With MACE-MPA-0 (machine-learned potential), we obtain for zinc blende ZnS (F-43m, No. 216) (-0.75% uniaxial strain along [111]) an energy relative to the unstrained cell of 0.411 meV/atom and a uniaxial stress, positive in tension of -0.862 GPa. Calculations on ordered Ge0.1Si0.9 (R3m, No. 160) with r2SCAN+rVV10 yield a hole mass (harmonic mean over directions) of 0.210 m_e. Calculations on SnGeHf2O8 (Cmm2) (at 2 GPa) with PBE yield an electron effective mass of 0.41 m_e. Calculations on w-BN (P63mc, No. 186) with vdW-DF-cx yield a volume of 6 Å³/atom. When BN (F-43m) is measured, the volume is 5.91 Å³/atom (diffraction).